Computed values

| Formula | Symmetry | System | measured | Method | Remark | Result |
|---|---|---|---|---|---|---|
| Mg2Li2GeO5 | P21 | - | - | DFT (PBEsol) | - | atomic volume 11 Å³ per atom |
| C2NS2Cl3 | P-1 | - | C2NS2Cl3 (P212121): volume = 20.87 Å³/atom (193 K, diffraction) | r2SCAN+D4 | - | atomic volume 21 Å³ per atom |
| paraelectric antimony sulphoiodide | - | - | - | an optimally tuned hybrid (PBE-based, with a spin-orbit correction) | - | calculated Eg,dir − Eg,fund (OT hybrid functional) 0.13 eV |
| Sr2GeN2 | Imm2 | - | Sr2GeN2 (P42/mbc): volume = 18.74 Å³/atom (diffraction) | a learned potential, on a structure that the potential relaxed and DFT didn't | - | volume after relaxation with a machine-learning interatomic potential instead of DFT 19.46 Å³ per atom; MLIP formation energy (MLIP-relaxed structure, no DFT relaxation) -0.594 eV/atom; MLP-predicted formation energy with respect to competing phases for a structure relaxed by the MLP only, without DFT 172 meV per atom |
| Ta3Zr2B14 | Amm2 | - | - | DFT (r2SCAN) | - | atomic volume 9 Å³ per atom |
| YTh2SiN5 | P-4c2 | - | - | DFT (r2SCAN) | - | atomic volume 14 Å³ per atom |
| BiPtNa | P213 | - | - | hybrid DFT (HSE06) | - | calculated band gap 0.0 eV |
| NiFeP | P-62m | - | - | DFT (PBE) | - | calculated density 7.31 g/cc; energy relative to competing phases 20 meV per atom; cohesive energy (E_coh) 4.86 eV/atom; DOS at the Fermi level 0.75 per eV per atom |
| InTl6As3 | P-1 | spin polarization neglected | - | r2SCAN+rVV10 | - | calculated band gap 0.0 eV |
| Na4OI2 | I4/mmm | - | - | hybrid DFT (HSE06) | - | calculated band gap 3.6 eV |
| Sn2HgPtLu2 | R3m | - | - | hybrid DFT (HSE06) | - | atomic volume 24 Å³ per atom |
| erbium orthochromite | Pnma | - | - | r2SCAN+U | 4f moments left out | net spin moment 0.0 μB per atom |
| CsInI4 | P6222 | - | CsInI4 (P21/c): volume = 47.41 Å³/atom (diffraction) | DFT (PBE) | - | atomic volume 75 Å³ per atom |
| ZnLa2BaO5 | I4/mcm | - | - | DFT (r2SCAN) | - | net spin moment 0.0 μB per atom |
| BiLuBa2O6 | R-3 | - | - | DFT (r2SCAN) | - | calculated density 8.09 g/cc; energy relative to competing phases -115 meV per atom; cohesive energy (E_coh) 5.45 eV/atom |
| K2NiCl6 | Fm-3m | - | - | DD-r2SCANH | - | calculated band gap 2.1 eV |